Calculated properties

HSE06 predicts that Sr2Ni4SbAs3 (P-4m2, no. 115) has a calculated energy band gap of 0.0 eV.

r2SCAN gives CdSbO2I (P21/m, no. 11) a calculated energy band gap of 1.8 eV.

HSE06 gives AuSbSe2 (R-3m) a calculated energy band gap of 0.9 eV.

HSE06 gives barium cerium sulfide (Ba2Ce3S8) (C2/m, no. 12) a calculated energy band gap of 2.2 eV.

r2SCAN predicts that V2PtC (P63/mmc) has a calculated energy band gap of 0.0 eV.

HSE06 predicts that calcium lead lanthanum oxide (CaPbLa2O6) (R3, no. 146) has a calculated energy band gap of 3.8 eV.

HSE06 gives Tl3PaGe2Te6 (C2/m, no. 12) a calculated energy band gap of 1.2 eV.

HSE06 predicts that FeAlSi2 (Cmcm) has a calculated energy band gap of 0.0 eV.

r2SCAN predicts that the Sr-Ir compound SrIr2 (P63/mmc, no. 194) has a calculated energy band gap of 0.0 eV. In the lab, SrIr2 (Fd-3m) shows a band gap of 0 eV (a metal, no gap).

HSE06 gives Ca6SeS5 (C2/m, no. 12) a calculated energy band gap of 3.3 eV.

GW (G₀W₀@r2SCAN) predicts that MgZnSeS (R3m, no. 160) has a calculated energy band gap of 3.6 eV.

r2SCAN gives the Ba-Pd-In-Ga compound BaPd2InGa (P4/nmm, no. 129) a calculated energy band gap of 0.0 eV.

r2SCAN+U predicts that calcium manganese neptunium oxide (Ca2MnNpO6) (R-3, no. 148) has a calculated energy band gap of 1.2 eV.

HSE06 predicts that Nd2As4O9 (P-1, no. 2) (remark: 4f levels left out) has a calculated energy band gap of 4.5 eV.

HSE06 gives Ag3OsBr6Cl2 (C2/m) a calculated energy band gap of 0.4 eV.

HSE06 predicts that MnTiV4O12 (C2) has a calculated energy band gap of 2.5 eV.

r2SCAN predicts that Sc2PuS4 (Cmcm) has a calculated energy band gap of 0.0 eV.

GW (G₀W₀@r2SCAN) gives Bi2OS2 (P4/nmm) a calculated energy band gap of 1.4 eV. Experiment gives Bi2OS2 (P4/nmm) a band gap of 0.99 eV (tetragonal layered, CeOBiS2 type, powder, diffuse reflectance).

HSE06 predicts that Bi2Cu2ZrO4S2 (I4/mmm) has a calculated energy band gap of 1.3 eV.

HSE06 predicts that Mn3Fe(PO4)6 (R3) has a calculated energy band gap of 0.0 eV.

r2SCAN gives the Ca-Rh-Pd compound Ca5RhPd2 (Pbam, no. 55) a calculated energy band gap of 0.0 eV.

r2SCAN predicts that Co2Rh4Ir5 (C2/m) has a calculated energy band gap of 0.0 eV.

r2SCAN predicts that Ni10GeB3 (Fm-3m, no. 225) has a calculated energy band gap of 0.0 eV.

r2SCAN gives the Ca-Ta-Ni compound CaTaNi10 (Pmmm, no. 47) a calculated energy band gap of 0.0 eV.

HSE06 predicts that the Au-Al compound Au3Al (Pmmn, no. 59) has a calculated energy band gap of 0.0 eV.

r2SCAN+rVV10 predicts that the Ca-Au-Bi compound Ca4AuBi2 (R-3m, no. 166) has a calculated energy band gap of 0.0 eV.

HSE06 predicts that cesium yttrium tin bromide (CsYSnBr6) (P312, no. 149) has a calculated energy band gap of 4.2 eV.

HSE06 predicts that potassium lithium manganese sulfide (KLiMnS2) (I-4m2, no. 119) has a calculated energy band gap of 3.5 eV.

HSE06 gives sodium cerium erbium sulfide (Na3CeEr2S6) (C2/m, no. 12) (remark: 4f levels left out) a calculated energy band gap of 3.0 eV.

HSE06 predicts that RbPbClF2 (Cmcm) has a calculated energy band gap of 5.5 eV.

HSE06 predicts that titanium cobalt iridium arsenide (Ti2CoIrAs2) (Pm, no. 6) has a calculated energy band gap of 1.4 eV.

HSE06 gives Cs2TlRuOF5 (I4mm) a calculated energy band gap of 3.3 eV.